DFT (r2SCAN) predicts that Mn14FeCo (space group P4/mmm, no. 123) has a ΔHf of 0.02 eV per atom.
DFT (r2SCAN) predicts that Sc2Nb3Si3 (space group P63/mcm) has a ΔHf of -0.56 eV per atom.
HSEsol gives Ge3TeSe2 (space group P3m1, no. 156) a ΔHf of -0.14 eV per atom.
DFT (r2SCAN) predicts that Li3BN2 (space group P42/mnm, no. 136) has a ΔHf of -0.96 eV per atom. Experimentally, Li3BN2 (P42/mnm) has a formation enthalpy of -534.5 kJ/mol (high-temperature oxide melt drop solution calorimetry).
DFT (r2SCAN) predicts that Fe3Al2Si3 (space group P-1, no. 2) has a ΔHf of -0.29 eV per atom.
DFT (r2SCAN) gives Y2RuZn4 (space group P4/nmm) a ΔHf of -0.43 eV per atom.
r²SCAN+U predicts that ZnCo3Fe8O16 (space group Cm, no. 8) has a ΔHf of -1.62 eV per atom.
DFT (PBEsol) predicts that La6As5Te (space group C2/m) has a ΔHf of -1.58 eV per atom.
DFT (r2SCAN) predicts that Y2W2O7 (space group R3m) has a ΔHf of -2.83 eV per atom.
DFT (r2SCAN) predicts that HfZnAl (space group Imma, no. 74) has a ΔHf of -0.44 eV per atom.
r²SCAN+rVV10 predicts that Nb2MoO6 (space group P42/mnm, no. 136) has a ΔHf of -2.60 eV per atom.
DFT (r2SCAN) gives SrAu2Se2 (space group I41/amd, no. 141) a ΔHf of -0.97 eV per atom.
DFT (r2SCAN) predicts that Y7Zr8TiN16 (space group P-1) (no spin) has a ΔHf of -1.94 eV per atom.
r²SCAN+rVV10 gives Sn15IrTe16 (space group Im-3m, no. 229) a ΔHf of -0.22 eV per atom.
DFT (r2SCAN) predicts that PrPd2As2 (space group I4/mmm, no. 139) has a ΔHf of -0.94 eV per atom.
DFT (r2SCAN) gives Cu3BS4 (space group I-42m, no. 121) a ΔHf of -0.40 eV per atom.
r²SCAN+rVV10 predicts that ThCu4Zn2Al6 (space group Immm, no. 71) has a ΔHf of -0.31 eV per atom.
HSE06+D3 gives CuMg2GaSe4 (space group I-42m, no. 121) a ΔHf of -0.98 eV per atom.
DFT (r2SCAN) gives Sc5Ga6 (space group Cmmm, no. 65) a ΔHf of -0.65 eV per atom.
DFT (r2SCAN) predicts that CsAu2In5 (space group Immm, no. 71) has a ΔHf of -0.28 eV per atom.
hybrid DFT (HSE06) predicts that Mg2CdSeS2 (space group Cmc21) has a ΔHf of -1.28 eV per atom.
DFT (r2SCAN) gives Ca2Rh3Sn5 (space group Cmc21, no. 36) a ΔHf of -0.62 eV per atom.
DFT (r2SCAN) predicts that TiTe4 (space group P4/mcc) has a ΔHf of -0.46 eV per atom.
DFT (r2SCAN) gives PuCu6Ga6 (space group Immm, no. 71) a ΔHf of -0.25 eV per atom.